SrOsIrSe6 in P312 by PBEsol+SOC → density of states within about 0.2 eV of the Fermi level 0.600 states/eV per atom
Sn2Ge2RuP4 in P1 by LAK → mean electron effective mass 0.24 electron masses
Ta4Nb4MnFe in Cmmm by DFT (LDA) (remark: doubtful: it includes the strain energy of another functional's geometry) → energy of mixing from Ta2Nb2Mn and Ta2Nb2Fe in the I4/mmm structure -7.379 meV/atom
InBiO4 in P2/c, +3% biaxial strain in the (001) plane by DFT (PBEsol) → volume 13.5 Å³ per atom
Rb4PbP2 in R-3m by hybrid DFT (HSE06) → calculated band gap 0.00 eV
VAgGa2 in P4/mmm by HISS+SOC (remark: doubtful) → mean Fermi velocity 4.352 10⁵ m/s
TiPd2 in I4/mmm, -3% uniaxial strain along [001] by DFT (PBEsol) (remark: without LO-TO splitting) → highest zone-center phonon frequency 224 cm⁻¹
PdSi2 in Pnnm by DFT (PBEsol) (remark: without LO-TO splitting) → highest zone-center phonon frequency 435 cm⁻¹
Cd5Se3Te2 in R3m, -1.5% uniaxial strain along [0001] by hybrid DFT (HSE06) → calculated smallest direct gap 1.044 eV, energy relative to the unstrained cell 1.270 meV/atom, uniaxial stress, positive in tension -0.855 GPa [experiment: CdSe0.6Te0.4 (hexagonal, P63mc): band gap = 1.55 eV (film, optical absorption)]
B2 RhAl in Pm-3m, +2% uniaxial strain along [110], other dimensions held by PET-OMat-S (machine-learned potential) (remark: without LO-TO splitting) → highest zone-center phonon frequency 275 cm⁻¹
Sr2Ta2O7 in Cmcm by DFT (r2SCAN) → calculated band gap 3.48 eV [experiment: band gap = 4.6 eV]
AuCl in I41/amd by DFT (PBEsol) → mean electron effective mass 0.17 electron masses